First-principles data

r²SCAN gives the Ru-Ag-Co compound RuAgCo in Pmm2, No. 25 a volume of 14.2 Å³/atom.
LDA gives Ba2PbScTi2O9 in P-3m1, No. 164 a volume of 12.5 Å³/atom.
LDA gives SrSi2 in P4332 a volume of 22.2 Å³/atom. Measurements on it find a volume of 23.26 Å³/atom (diffraction).
r²SCAN gives the Ta-Rh-Ni-Zn compound TaRhNiZn in I-4m2, No. 119 a volume of 13.7 Å³/atom.
PET-OMAD-S (machine-learned potential) predicts that BaIrO2 in Cmcm has a volume of 17.0 Å³/atom.
r²SCAN predicts that Zr3NiO in Cmcm (+0.75% biaxial strain in the (010) plane) has a volume of 16.2 Å³/atom.
GGA-PBEsol gives CrBiO3 (chromium bismuth oxide) in Pm-3m, No. 221 a volume of 11.2 Å³/atom. Experiment gives CrBiO3 (C2/c) a volume of 11.77 Å³/atom (50 K, diffraction).
MACE-MPA-0 (machine-learned potential) predicts that the Cs-Cd-Bi compound CsCd4Bi3 in P4/mmm, No. 123 has a volume of 35.2 Å³/atom.